Simulation summary

- trigonal SiS2 (P3221): PET-OMAD-S+D3(BJ) (machine-learned potential) cell volume per atom 19.9 Å^3/atom [experiment: SiS2 (I-42d): volume 21.34 Å³/atom (diffraction)]
- In (Im-3m): DFT-PBE cell volume per atom 27.6 Å^3/atom [experiment: In (I4/mmm): volume 26.14 Å³/atom (diffraction)]
- C14 Mg2Y (P63/mmc), neutral Mg vacancy (V_Mg) (site 1 of 2), supercell of 36 atoms: r²SCAN+rVV10 mean density of states in a window of roughly ±0.4 eV centred on E_F 0.974 states/eV per atom
- fluorite-type PtAl2 (Fm-3m): PET-MAD-S 1.6 (machine-learned potential) formation energy -0.96 eV atom⁻¹ [experiment: formation enthalpy -252 kJ/mol (quoted from the de Boer and Pretorius compilations)]
- monoclinic Ge2SiC (Cm): DFT-PBEsol cell volume per atom 17.2 Å^3/atom
- wurtzite ZnS(10-10) surface, 6.6 Å thick film: HSE06@PBE E_vac − E_CBM 3.21 eV [experiment: ZnS (zincblende, F-43m): electron affinity 3.9 eV]
- tetragonal Nb4CrN5(0 0 1) surface (I4/mmm), 11.0 Å thick film: DFT-PBEsol (remark: not the ground state; doubtful) surface energy per unit area 1.25 J m⁻²
- L11 PtCu(10-10) surface, 3.9 Å thick film: DFT-PBE mean density of states in a window of roughly ±0.2 eV centred on E_F 0.839 states/eV per atom
- B1 NbC(0 0 1) surface, 13.3 Å thick film: SevenNet-0 (machine-learned potential) surface energy per unit area 1.50 J m⁻² [experiment: NbC (Fm-3m): mean surface energy 2.35 J/m²]
- rhombohedral MoSeTe (R3m), atomically thin sheet, thickness of 3 layers: PBE+D3(BJ) nearest-neighbor distance averaged over all atoms 2.595 angstrom, out-of-plane distance between the outermost atoms 16.73 angstrom, avg. interlayer spacing 6.618 angstrom
- tetragonal Fe5Co4Pd (P4/mmm): SevenNet-0 (machine-learned potential) (remark: doubtful: it relaxed to a cell whose proportions differ from the given one's by over 8%) bulk modulus 104 GPa
- SnSi3GeC3 (Cm): DFT-PBEsol (remark: doubtful: the cell and its end members may not have kept one structure) ΔH_mix relative to SnSi3Ge4 (Cm) and SnSi3C4 (Cm) -176.9 meV/atom
- rhombohedral Mg2CdZnO4 (R3m): vdW-DF cell volume per atom 11.2 Å^3/atom
- SrH2, (111)-oriented film, around 10 angstroms thick, outermost hydrogen swapped out for chlorine: RPBE E_vac − E_CBM 4.06 eV
- rock-salt ZrN (Fm-3m), (110) surface, 16.3 Å film: DFT-PBEsol calculated band gap E_g 0.00 eV [experiment: bulk ZrN (Fm-3m): band gap 0 eV (a metal, no gap)]
- HfZrSi2 (Pmn21): PET-OMAD-S (machine-learned potential) Voigt–Reuss–Hill shear modulus 88.25 GPa, aggregate Young's modulus Y (VRH) 218.8 GPa